First-principles data

Co$_{5}$CuAl$_{4}$ (P4/mmm), at 5 GPa / EAM (force field) / average volume per atom 12.4 Å3/atom
10H-ZnS (P63mc) / PBEsol / average volume per atom 19.2 Å3/atom [expt.: volume = 19.76 Å³/atom (10-layer polytype, diffraction)]
FrCsNaSb (P$\bar{3}$m1) / HSE06 / average volume per atom 47.9 Å3/atom
Cr3Si-type Mo$_{3}$Pt / r2SCAN / average volume per atom 15.5 Å3/atom [expt.: volume = 15.50 Å³/atom (diffraction)]
BaMgSeSO8 (R3), at 5 GPa / r2SCAN / average volume per atom 12.2 Å3/atom
Nb$_{6}$Co$_{5}$Cu (Immm) / PBEsol / average volume per atom 14.2 Å3/atom
rock-salt NaCl (Fm$\bar{3}$m) / PBEsol / average volume per atom 22.1 Å3/atom [expt.: volume = 22.19 Å³/atom (diffraction)]
C6H10N2O4 (Ibam), at 2 GPa / MACE-MPA-0+D3(BJ) (machine-learned potential) / average volume per atom 7.9 Å3/atom [expt.: C6H10N2O4 (Ibam) at ambient pressure: volume = 8.17 Å³/atom (293 K, diffraction)]
Pd6Co (C2/m) / MACE-MPA-0 (machine-learned potential) / average volume per atom 14.9 Å3/atom
C$_{2}$H$_{6}$IP (Pbca) / r2SCAN+D3(BJ) / average volume per atom 13.5 Å3/atom
Ge$_{3}$Si$_{6}$C (R3m), -1% biaxial strain in the (0001) plane / r2SCAN / average volume per atom 18.6 Å3/atom
Nb$_{2}$Co$_{3}$ (I4/mmm) / PET-OMat-S (machine-learned potential) / average volume per atom 13.8 Å3/atom